Computed values

compound & space group & functional & result & experimental value \\
\hline
monoclinic CrCl3·6H2O & C2/c, No. 15 & r2SCAN+U+rVV10 & C44 7.0 GPa; C55 11.1 GPa; C66 9.0 GPa; C15 0.0 GPa; C25 -3.1 GPa; C35 1.0 GPa & - \\
trigonal Ga2Pt2MgBa & P-3m1, No. 164 & DFT (r2SCAN) & C11 150 GPa; C12 71.2 GPa; C13 45.2 GPa; C33 106 GPa; C44 21.7 GPa; C14 4.9 GPa & - \\
triclinic N2H6B2F8 & P-1, No. 2 & r2SCAN+rVV10 & C44 13.1 GPa; C55 17.6 GPa; C66 17.7 GPa; C14 7.5 GPa; C15 3.2 GPa; C16 4.9 GPa & - \\
tetragonal Rh2NiCr & P4/mmm, No. 123 & DFT (r2SCAN) & C11 328 GPa; C12 145 GPa; C13 147 GPa; C33 298 GPa; C44 159 GPa; C66 161 GPa & - \\
Y5Bi4As & I4/mmm & r2SCAN+rVV10 & C11 113 GPa; C12 57.5 GPa; C13 19.0 GPa; C33 153 GPa; C44 27.5 GPa; C66 67.5 GPa & - \\
orthorhombic U2O2Cl5 & Cmmm, No. 65 & r2SCAN+U & C11 106 GPa; C12 27.8 GPa; C13 8.6 GPa; C22 51.3 GPa; C23 4.5 GPa; C33 265 GPa & - \\
Zr8Co2Ru & C2/m & DFT (r2SCAN) & C11 159 GPa; C12 99.9 GPa; C13 91.6 GPa; C22 166 GPa; C23 98.0 GPa; C33 162 GPa & - \\
monoclinic CoMgP4O12 & C2/c, No. 15 & r2SCAN+U & C46 -4.9 GPa & - \\
rock-salt EuS & Fm-3m & r2SCAN+rVV10 & C11 152 GPa; C12 9.7 GPa; C44 29.9 GPa & C11 131 GPa (cubic, 77 K), C12 11 GPa (ultrasonic velocity), C44 27 GPa (ultrasonic velocity) \\
ZrMnAs2 & P4/nmm & DFT (r2SCAN) & C11 178 GPa; C12 90.8 GPa; C13 68.9 GPa; C33 175 GPa; C44 67.0 GPa; C66 76.4 GPa & - \\
tetragonal AlFe5Ti4 & P4/mmm, No. 123 & DFT (r2SCAN) & C11 412 GPa; C12 102 GPa; C13 101 GPa; C33 409 GPa; C44 93.1 GPa; C66 104 GPa & - \\
orthorhombic CoMnSc & Imma, No. 74 & DFT (r2SCAN) & C11 172 GPa; C12 33.4 GPa; C13 80.6 GPa; C22 211 GPa; C23 95.9 GPa; C33 160 GPa & - \\
orthorhombic Pt3Fe13 & Amm2, No. 38 & DFT (r2SCAN) & C11 237 GPa; C12 175 GPa; C13 171 GPa; C22 308 GPa; C23 90.5 GPa; C33 315 GPa & - \\
HI3O8 & P21/c & r2SCAN+rVV10 & C46 0.5 GPa & - \\
triclinic NbAsO4 & P-1, No. 2 & r2SCAN+rVV10 & C11 210 GPa; C12 89.1 GPa; C13 13.7 GPa; C22 235 GPa; C23 12.2 GPa; C33 25.7 GPa & - \\
orthorhombic Pd2Ti3Si3 & Cmcm, No. 63 & DFT (r2SCAN) & C11 224 GPa; C12 159 GPa; C13 117 GPa; C22 234 GPa; C23 102 GPa; C33 287 GPa & - \\